Formula, Symmetry, Case, Method, Resistivity ρ at 300 K [micro-ohm cm], measured
ScAgAlSn, Pmmm, on the lattice of ScAgGaSn, PBEsol, 11.7, -
AuPdCa2, Amm2, -, PBEsol, 9.8, -
fluorite-type LuH2, Fm-3m, -, r²SCAN, 13.7, "resistivity 9.3 μΩ cm (cubic fluorite, 295 K, four-probe resistivity)"
ZnPd2Ba, R-3m, -, r²SCAN, 12.6, -